DFT results

Q: What does SevenNet-0 (machine-learned potential) give for Zn₅CdO₆ (space group R3, no. 146)?
A: The cell volume per atom is 13.1 Å³/atom.

Task: estimate the PET-OMat-S (machine-learned potential) result for Pd₂LiSb (space group Fm3̄m, no. 225).
Answer: VRH shear modulus G 26.61 GPa, Young's modulus (Voigt–Reuss–Hill average) 73.36 GPa, c11 113.0 GPa, c12 94.17 GPa, c44 51.55 GPa and polycrystalline Poisson's ratio ν (Hill average) 0.378

Task: estimate the PBE result for ZnIn2SiO6 (space group R-3) (+2% biaxial strain in the (0001) plane).
Answer: strain energy 9.811 meV atom⁻¹ and direction-averaged in-plane stress σip (positive for tension) 7.387 GPa

Task: estimate the TPSS result for ordered Ge₀.₇₅Si₀.₂₅ (space group R3m, no. 160).
Answer: theoretical Eg^dir 0.333 eV

Task: estimate the MACE-MPA-0 (machine-learned potential) result for InAlGa₂O₆ (space group R3, no. 146).
Answer: incompressibility 184 GPa

Task: estimate the MACE-MPA-0 (machine-learned potential) result for NbAgS₃ (space group R3̄, no. 148) (R3 ordering, 38% unlike pairs).
Answer: E_f -0.53 eV/atom

Q: What does MACE-MPA-0 (machine-learned potential) give for VWO₄ (space group P2₁/c, no. 14)?
A: The VRH shear modulus G is 68.91 GPa, the Young's modulus (Voigt–Reuss–Hill average) is 179.2 GPa, the polycrystalline Poisson's ratio ν (Hill average) is 0.300, the longitudinal wave speed cL in a polycrystal is 5.829 km/s, the vt (polycrystal) is 3.117 km/s and the θD^el is 457.1 K.

Task: estimate the PBEsol result for MgZnSe2 (space group R-3m) (-1% uniaxial strain along [0001]).
Answer: strain energy 0.605 meV atom⁻¹ and uniaxial stress (tension positive) -0.991 GPa

Task: estimate the PET-OMat-S (machine-learned potential) result for IrPbPAs (space group P3m1, no. 156) (+2% biaxial strain parallel to (0001), zero out-of-plane strain).
Answer: strain energy 5.071 meV atom⁻¹ and direction-averaged in-plane stress σip (positive for tension) 1.628 GPa

Task: estimate the PBE result for ordered Hf₀.₅Ti₀.₅N (space group Pmmn, no. 59) ((001) in-plane biaxial strain of -1%) (remark: without LO-TO splitting).
Answer: ω_max(Γ) 569 cm-1

Q: What does r²SCAN give for HfTiV2O8 (space group P2)?
A: The near-Fermi-level density of states (DOS, window half-width ≈ 0.4 eV) is 0.258 states/eV per atom, the spin polarization ratio near the Fermi energy is 99.94 % and the largest atomic spin magnetic moment is 1.092 Bohr magnetons.

As measured, LiZnP (F-43m) has a band gap of 2.04 eV (direct).
Task: estimate the GW (G₀W₀@PBE) result for lithium zinc phosphide (LiZnP) (space group F4̄3m, no. 216).
Answer: theoretical energy band gap 1.83 eV

Q: What does r²SCAN give for Zn₃MgS₂Se₂ (space group P3m1, no. 156)?
A: The lowest optical-branch frequency at the BZ center (negative for an imaginary mode) is 45.81 cm-1.

As measured, La (Fm-3m) has a volume of 37.03 Å³/atom (diffraction).
Task: estimate the rSCAN result for face-centered cubic lanthanum.
Answer: cell volume per atom 37.0 Å³/atom

Task: estimate the PBE result for SnNiCu₂ (space group F4̄3m, no. 216).
Answer: near-Fermi-level density of states (DOS, window half-width ≈ 0.2 eV) 0.392 states/eV per atom and ⟨vF⟩ 8.330 10⁵ m/s

Task: estimate the MACE-MPA-0 (machine-learned potential) result for HfFe₂SrO₆ (space group P4/mmm, no. 123) (remark: without LO-TO splitting).
Answer: ω_max(Γ) 682 cm-1

Experimentally, BaZr0.5Sn0.5O3 (alloy, Pm-3m) has a band gap of 4.2 eV (UV-vis diffuse reflectance at room temperature).
Task: estimate the HSE06@PBE result for SnZrBa₂O₆ (space group Fm3̄m, no. 225).
Answer: theoretical energy band gap 6.07 eV

Task: estimate the LDA result for fluorite-type mercury(II) fluoride (remark: without LO-TO splitting).
Answer: ω_max(Γ) 249 cm-1

As measured, unstrained MgTiO3 (R-3) has a band gap of 3.7 eV (298 K).
Task: estimate the HSE06 result for magnesium metatitanate (MgTiO₃) (space group R3̄, no. 148) (lattice fixed to that of MgSnO₃).
Answer: theoretical Eg^dir 5.077 eV

Task: estimate the PBE result for half-Heusler NbCoSb (space group F-43m).
Answer: near-Fermi-level density of states (DOS, window half-width ≈ 0.2 eV) 1.440 states/eV per atom and ⟨vF⟩ 2.076 10⁵ m/s

Q: What does PBEsol give for SnSiO4 (space group P21)?
A: The cell length a is 5.330 Å, the b lattice parameter is 4.237 Å, the c-axis lattice parameter is 7.807 Å, the mass per unit volume is 3.970 g/cm3, the nearest-neighbor distance averaged over all atoms is 1.745 Å and the β angle of the conventional unit cell is 90.08 deg.

In the lab, unstrained BeSe (zincblende, F-43m) shows a smallest direct gap of 5.5 eV (direct gap at zone centre).
Task: estimate the r²SCANh result for zinc blende beryllium selenide (space group F4̄3m, no. 216) ([110]–[001] shear strain: +4.5%).
Answer: theoretical Eg^dir 5.288 eV

Q: What does PBEsol give for AgTiGe (space group I4/mmm, no. 139)?
A: The cell volume per atom is 16.3 Å³/atom.

Task: estimate the AM05 result for Al₅GaAs₆ (space group Cm, no. 8) (+2% strain along the [100] axis, no transverse cell relaxation).
Answer: theoretical Eg^dir 0.974 eV